r²SCAN gives BiScO4 (space group P2/c) a volume of 12.6 Å³/atom. r²SCAN gives Hf3WN4 (space group Pm-3m, #221) a volume of 11.2 Å³/atom. r²SCAN predicts that Hf6NiBi2 (space group P-62m, #189) has a volume of 21.3 Å³/atom. r2SCAN+U gives V5O12 (space group P21/c) a volume of 14.7 Å³/atom. r²SCAN predicts that AgMgGaSe3 (space group Cm) has a volume of 25.4 Å³/atom. r²SCAN predicts that Fe17Ni12 (space group I-43m, #217) has a volume of 11.5 Å³/atom. r²SCAN gives CaRu2B2 (space group I4/mmm) (no spin) a volume of 15.5 Å³/atom. r2SCAN+rVV10 gives HAsO3 (space group P21/c) a volume of 11.6 Å³/atom. r²SCAN predicts that HfZr5N6 (space group P63/mcm, #193) has a volume of 12.0 Å³/atom. r²SCAN predicts that EuAgF4 (space group I41/amd, #141) has a volume of 14.7 Å³/atom. r²SCAN gives Sr3Sn2O7 (space group Cmcm, #63) a volume of 14.2 Å³/atom. In experiments on Sr3Sn2O7 (Cmcm), the volume is 14.12 Å³/atom (diffraction). r²SCAN predicts that Ba3ZnSi3 (space group Imm2, #44) has a volume of 29.7 Å³/atom.